Calculated properties

Formula	Space group	Case	Functional	Remark	Intrinsic resistivity at 300 K [μΩ cm]	observed
VGeSi	I4mm	on the lattice of WGeSi	DFT (r2SCAN)	-	15.3	-
tetragonal intermetallic AgRu₃	I4/mmm	-	DFT-PBEsol	-	25.4	-
γ-zirconium monohydride	-	+0.75% shear strain between [001] and [100]	DFT-PBEsol	-	25.9	-
B2 RuTi	Pm3̄m	-	DFT (r2SCAN)	-	5.3	-
tetragonal intermetallic NbMo₂	I4/mmm	-	DFT-PBEsol	-	4.8	-
cubic Nb₃Sb (niobium antimonide)	Pm3̄n	-	DFT-PBEsol	doubtful	62.9	resistivity 72 μΩ cm (single crystal, 300 K, four-probe ac)
cubic Ca₃NSi	Pm3̄m	on the lattice of Ca3GeN	DFT (r2SCAN)	-	62.1	-
ε-ZrH2	I4/mmm	at 16 GPa	DFT-PBEsol	-	8.8	-